{"compound": "orthorhombic nickel monosilicide", "space_group": "Pnma", "system": "-3% axial strain in the [001] direction", "method": "GGA-PBEsol", "computed energy gap [eV]": 0.0, "measured": "unstrained NiSi (Pnma): band gap 0 eV (a metal, no gap)"}
{"compound": "AuMnS2", "space_group": "R-3m", "method": "GGA-PBEsol", "formation enthalpy [eV atom⁻¹]": -0.5}
{"compound": "Pb4SSe2Te", "space_group": "Cmmm", "method": "HISS", "remark": "doubtful", "orientationally averaged effective hole mass (harmonic average) [m₀]": 0.125}
{"compound": "NbCoIrSi2", "space_group": "I-4m2", "method": "HSE12", "computed energy gap [eV]": 0.0}